r²SCAN predicts that hexagonal Sc6RhBi2 [P-62m] has a unscreened plasma energy of free electrons of 1.91 eV, a least unscreened plasma energy over polarisations of 1.37 eV, a lowest plasmon of 14.12 eV, a sunlight absorbed by an opaque piece of 52 %, a daylight through a 10 nm film of 38 % and a width of hyperbolic range of 0.00 eV.

r²SCAN predicts that trigonal La6NiGe2S14 [P3] has a mean Bader basin volume (La) of 20.7 Å³, a mean Bader basin volume (Ni) of 11.5 Å³, a mean Bader basin volume (Ge) of 12.1 Å³ and a mean Bader basin volume (S) of 27.2 Å³.

r²SCAN gives orthorhombic LaYRh6B4 [Pmmm] an energy of formation of -0.75 eV per atom.

r²SCAN+rVV10 predicts that trigonal Cs3BiU2S9 [P-3m1] has an electrons per atom (filled shells, U 5f) of 2.8, a band centre from the valence band top (filled shells, U 5f) of -1.52 eV, an electrons per atom (filled shells, S 3p) of 4.5 and a band centre from the valence band top (filled shells, S 3p) of -1.91 eV.

r²SCAN+rVV10 gives Eu4Sb2O [I4/mmm] a sunlight absorbed by an opaque piece of 68 %, a daylight through a 10 nm film of 54 %, a width of hyperbolic range of 0.00 eV and a mean interband ε2 from 800 to 2500 nm of 11.

r²SCAN gives tetragonal Hf2FePdBi2 [I-42d] a nearest neighbours (Fe–Bi) of 2.68 Å, a nearest neighbours (Hf–Fe) of 2.69 Å and a nearest neighbours (Hf–Pd) of 2.78 Å.

r²SCAN gives tetragonal BaAuAl2Ge [I4mm] a reflectance (450 nm) of 56 %, a reflectance (550 nm) of 54 %, a reflectance (633 nm) of 49 % and a reflectance (650 nm) of 47 %.

r²SCAN+U gives monoclinic CaCuGe2O6 [C2/c] a mean Bader basin volume (Ca) of 11.5 Å³, a mean Bader basin volume (Cu) of 11.7 Å³, a mean Bader basin volume (Ge) of 7.9 Å³ and a mean Bader basin volume (O) of 15.4 Å³.

r²SCAN+rVV10 predicts that monoclinic NbWTe4 [Cm] has a colour CIELAB (L*) of 67, a colour CIELAB (a*) of 1, a colour CIELAB (b*) of -4 and a colour CIELAB (C*) of 4.

r²SCAN predicts that tetragonal Co2Pt3Cu [P4/mmm] has a site moments (Co) of 2.22 μB and a site moments (Cu) of 0.04 μB.

r²SCAN predicts that tetragonal Ti5Ru4Zn [P4/mmm] has an interband ε2 (3 eV) of 25 and an interband ε2 (5 eV) of 13.

r²SCAN gives tetragonal La2AgAu3Zn4 [P-4m2] a volume of 20.7 Å³ per atom.

r²SCAN+U shifted to the HSE06 gap gives BaMn2Si2O7 [C2/c] an onset of direct absorption at 1 per μm of 5.18 eV, a theoretical onset above band gap of 1.06 eV, an onset of direct absorption at 10 per μm of 6.51 eV, a direct absorption at 589 nm of 0.00 per μm and an efficiency of an ideal solar cell 0.5 μm thick by direct absorption of 0.0 %.

r²SCAN+U predicts that ZnMn2O4 [Cm] has a net moment of 0.00 μB per atom.

r²SCAN predicts that trigonal CsAc(SeO4)2 [P-3] has an electrons per atom (filled shells, Se 4p) of 1.4, a band centre from the valence band top (filled shells, Se 4p) of -4.88 eV, an electrons per atom (filled shells, O 2p) of 4.8 and a band centre from the valence band top (filled shells, O 2p) of -1.76 eV.

HSE06 gives tetragonal GaMoO4 [I41md] a theoretical least direct gap of 2.46 eV.

r²SCAN gives rhombohedral Pd3Au2In2 [R-3m] an absorption of a small sphere in water (400 to 700 nm) of 27 μm²/μm³ and an absorption of a small sphere in water (700 to 1350 nm) of 3.8 μm²/μm³.

HSE06 gives triclinic Cu3ZnW4O16 [P1] a theoretical band gap with spin-orbit coupling of 3.38 eV.

r²SCAN+U gives trigonal LaNiPuO6 [P-31c] an electrons per atom (filled shells, La 5d) of 1.0, a band centre from the valence band top (filled shells, La 5d) of -2.93 eV, an electrons per atom (filled shells, La 4f) of 0.2, a band centre from the valence band top (filled shells, La 4f) of -1.89 eV, an electrons per atom (filled shells, Ni 3d) of 8.2 and a band centre from the valence band top (filled shells, Ni 3d) of -2.54 eV.

r²SCAN predicts that double perovskite Sr2YSbO6 has a mean Bader charge (Sr) of 1.62 e, a mean Bader charge (Y) of 2.22 e, a mean Bader charge (Sb) of 3.05 e and a mean Bader charge (O) of -1.42 e.

r²SCAN+rVV10 gives orthorhombic NaTl2MgBr5 [Cmc21] a theoretical band gap of 2.89 eV.

r²SCAN predicts that monoclinic YScCr2Si2C [Cm] has a field gradient Vzz (C) of -3.03 ×10²¹ V/m² and a field gradient's asymmetry (C) of 0.50.

r²SCAN predicts that monoclinic Ta3Nb4W2 [C2/m] has a mean Bader charge (Ta) of 0.21 e, a mean Bader charge (Nb) of 0.19 e and a mean Bader charge (W) of -0.68 e.

r²SCAN+rVV10 predicts that monoclinic AlSBr [C2/m] has an electron density of states mass of 2.0 m_e, an effective density of conduction states at 300 K of 7.3e+19 per cm³, a distance to the next conduction band of 0.56 eV, a hole mass of 1.6 m_e, a hole density of states mass of 6.0 m_e and an effective density of valence states at 300 K of 3.7e+20 per cm³.

r²SCAN predicts that orthorhombic FeNi4Pt3 [Immm] has a states at the Fermi level of 0.82 per eV per atom.

r²SCAN gives tetragonal LaCoNiAs2 [P4/nmm] a nearest neighbours (Ni–As) of 2.38 Å, a nearest neighbours (Co–As) of 2.43 Å and a nearest neighbours (La–Co) of 3.15 Å.

r²SCAN gives triclinic CsRb6Au2O [P1] a mean Bader charge (Cs) of 0.08 e, a mean Bader charge (Rb) of 0.63 e, a mean Bader charge (Au) of -1.10 e and a mean Bader charge (O) of -1.49 e.

r²SCAN predicts that rhombohedral Tl2PbCr2O8 [R-3m] has a theoretical least direct gap with spin-orbit coupling of 2.35 eV.

r²SCAN predicts that 2H-copper aluminum oxide [P63/mmc] has an electron density of states mass of 0.87 m_e, an effective density of conduction states at 300 K of 2e+19 per cm³, a distance to the next conduction band of 1.29 eV, a hole mass of 3.4 m_e, a hole density of states mass of 26 m_e and an effective density of valence states at 300 K of 3.2e+21 per cm³. As measured, CuAlO2 (delafossite 3R, R-3m) has a hole mass of 0.9 m_e (single crystal, in the basal plane, 300 K, ARPES).

r²SCAN gives Ti3TaIn2 [P-3m1] an electrons per atom (filled shells, In 5p) of 2.6 and a band centre from the Fermi level (filled shells, In 5p) of -2.47 eV.

r²SCAN+U shifted to the HSE06 gap gives orthorhombic MnFeSiO4 [Pnma] an onset of direct absorption at 1 per μm of 4.08 eV, a theoretical onset above band gap of 1.05 eV, an onset of direct absorption at 10 per μm of 4.72 eV, a direct absorption at 589 nm of 0.00 per μm and an efficiency of an ideal solar cell 0.5 μm thick by direct absorption of 0.3 %.

r²SCAN+rVV10 predicts that monoclinic RbYCl4 [C2/c] has a nearest neighbours (Y–Cl) of 2.53 Å and a nearest neighbours (Rb–Cl) of 3.19 Å.